| Compound | Space group | observed | Method | Volume [Å³ per atom] |
|---|---|---|---|---|
| Cs2Cd3Te4 | Ibam | volume = 37.08 Å³/atom (diffraction) | LAK | 41.2 |
| kesterite-type Cu<sub>2</sub>ZnSnS<sub>4</sub> | - | volume = 20.02 Å³/atom (293 K, diffraction) | vdW-DF-cx | 19.7 |
| zero-dimensional perovskite Cs4PbBr6 | R-3c | volume = 42.84 Å³/atom (diffraction) | DFT-PBE | 45.6 |
| 3R-ZrCl<sub>2</sub> | #160 | volume = 21.33 Å³/atom (diffraction) | optB86b-vdW | 21.3 |
| α-GeTe | R3m | GeTe (Fm-3m): volume = 27.16 Å³/atom (diffraction) | vdW-DF2 | 33.8 |
| kagome Fe<sub>3</sub>Sn<sub>2</sub> | #166 | - | PBE+D3 | 15.6 |
| DyCuGe | P63mc | - | vdW-DF2 | 20.6 |
| Gd1 Ni1 | #63 | volume = 20.62 Å³/atom (diffraction) | revPBE+D3 | 19.3 |
| Ga1 Pd2 | #62 | volume = 14.54 Å³/atom (diffraction) | LAK | 15.7 |
| LaRu4Sb12 | Im-3 | - | DFT (LDA) | 22.9 |
| Br2 La1 S2 Sb1 | #14 | volume = 28.48 Å³/atom (diffraction) | DFT-PBE | 30.9 |
| Ni2ZrAl | Fm-3m | - | MACE-MPA-0 (a learned potential that was trained on PBE), at its own relaxed structure and not DFT's | 14.4 |